PBEsol predicts that Hf2TiNbN4 (Cmmm) (+1% biaxial strain in the (001) plane, other dimensions held) has a computed band gap of 0.00 eV.
PBE predicts that intermetallic Zn6AlBi (No. 166) has an energy of formation of 0.12 eV per atom.
PBEsol predicts that intermetallic PtAl2 (No. 164) has a density of 9.033 g/cm³, a mean distance to the nearest neighbour of 2.602 Å, a lattice constant a of 2.916 Å, a lattice constant c of 6.215 Å and a mean distance from the Pt site to its 6 nearest neighbours of 2.602 Å. Experiment gives PtAl2 (Fm-3m) a density of 7.963 g/cm³ (X-ray).
PBEsol gives ZrSiO4 (Cmmm) (remark: without LO-TO splitting) a top optical phonon of 834 cm⁻¹. When ZrSiO4 (zircon, tetragonal, I41/amd) is measured, the highest zone-centre phonon is 1008 cm⁻¹ (Raman spectroscopy).
rSCAN gives a sheet of WMoSeS2Te (+1.6% uniaxial strain along a shortest lattice vector) (remark: doubtful) an ionization potential of 6.13 eV.
r2SCAN gives gold indium vanadium selenide (AuInV4Se8) (No. 216) a density of states within about 0.4 eV of the Fermi level of 0.480 states/eV per atom, a spin polarisation near the Fermi level of 96.62 % and a largest spin moment on one atom of 1.877 μB.
GLLB-SC gives rock-salt NaBr a computed smallest direct gap of 7.803 eV. In the lab, it shows a band gap of 7.4 eV.
PBEsol gives vanadium manganese aluminum boride (VMnAl2B2) (No. 38) (-1% equibiaxial strain in (001)) a longest distance from B to its first shell of neighbours of 1.719 Å and a strain normal to the (001) plane of 0.966 %.
PBE gives hafnium zirconium titanium oxide (HfZrTi2O8) (No. 6) (under uniaxial strain of +2% in the [001] direction) an energy relative to the unstrained cell of 0.820 meV/atom and a uniaxial stress, positive in tension of 0.689 GPa.
RPBE gives B2 MnZn (Pm-3m) (+1.6% biaxial strain in the (001) plane, other dimensions held) a net moment of 0.00 μB per atom.
PBEsol predicts that Fe4Pt (R-3m) has a net moment of 2.26 μB per atom.
GFN1-xTB (tight binding) gives ordered Ge0.75Si0.25 (No. 187) a volume of 23.7 Å³ per atom.
r2SCAN predicts that a 2D form of chromium sulfide (CrS2) has an electron affinity of 5.10 eV.
PBEsol predicts that NbSi6C7 (No. 160) has a computed band gap of 0.00 eV.
PBEsol predicts that a 2D form of ZrSnSe2S2 (remark: doubtful) has a work function of 6.02 eV.
PET-OMAD-S (machine-learned potential) gives yttrium scandium indium nitride (YSc2InN4) (No. 139) an energy relative to the I-4m2 order of 19.37 meV/atom.
MACE-MPA-0 (machine-learned potential) predicts that SrPbZr2O6 (Pmm2) has an energy of formation of -2.98 eV per atom.
PBEsol gives ordered Si0.5Sn0.5 (No. 8) a volume of 26.8 Å³ per atom.
PBE0 predicts that Cs2YAsSe (No. 187) (+1% equibiaxial strain in (0001)) (remark: doubtful: the step to a band edge, which was taken from another method's bands, may not hold here) has a computed band gap of 1.17 eV.
PET-OMAD-S (machine-learned potential) predicts that ordered Mo0.5W0.5N (No. 156) has a shear modulus (Hill average) of 208.0 GPa, a Young's modulus (Hill average) of 523.0 GPa, a highest zone-centre vibration of the computed cell of 632.8 cm⁻¹ and an energy relative to the P-6m2 order with 12% unlike pairs of -2.065 meV/atom.
LDA gives CuTa2P3F3 (No. 8) (remark: doubtful) a density of states at the Fermi level of 0.364 states/eV per atom.
PBEsol predicts that ordered InTe0.5S0.5 (No. 166) has a density of states within about 0.2 eV of the Fermi level of 0.499 states/eV per atom and a mean Fermi velocity of 7.191 10⁵ m/s.
PBE predicts that Li (Im-3m) has an elastic constant C44 of 11.03 GPa and a Poisson's ratio (Hill average) of 0.361. When it is measured, the C44 is 9.6 GPa (single crystal) and the Poisson's ratio is 0.3734 (298 K, quasi-isotropic).
PBE+D3(BJ) predicts that SnSeTe (No. 164) (with the lattice vectors of WSeTe) has a density of states within about 0.2 eV of the Fermi level of 0.558 states/eV per atom.
PBEsol predicts that InAlPSb (R3m) has a lowest optical phonon at the zone centre (negative if imaginary) of 48.76 cm⁻¹.
HSE06@PBE gives demicheleite-(Cl) (BiSCl) (under uniaxial strain of -1.5% in the [010] direction) a computed smallest direct gap of 2.574 eV. Experiment gives unstrained BiSCl (Pnma) a band gap of 1.89 eV (experimental value quoted from Springer Materials).
PBE gives orthorhombic PtSi (+2% equibiaxial strain in (001)) a density of states within about 0.2 eV of the Fermi level of 0.241 states/eV per atom, an energy relative to the unstrained cell of 9.381 meV/atom and a mean in-plane stress, positive in tension of 4.715 GPa.
PET-OMat-S (machine-learned potential) predicts that Zr6CoAl2 (P-62m) (+4.5% uniaxial strain along [11-20]) has a volume of 20.6 Å³ per atom.
PBEsol gives titanium tantalum vanadium carbide (TiTa2V5C4) (No. 156) (-4.5% equibiaxial strain in (0001), other strain components zero) a mean distance to the nearest neighbour of 2.003 Å, a shortest distance from Ti to its first shell of neighbours of 2.056 Å and a longest distance from Ti to its first shell of neighbours of 2.056 Å.
PET-OMAD-S+D3(BJ) (machine-learned potential) predicts that Cs2Pb2Cl3I3 (No. 25) has a lowest optical phonon at the zone centre (negative if imaginary) of -28.35 cm⁻¹.
PBEsol predicts that TaSbO5 (No. 107) (under an applied pressure of 12 GPa) has a change in volume of -9.076 %.
PBE predicts that calcium iron iodide (Ca2FeI6) (No. 225) has a volume of 35.1 Å³ per atom.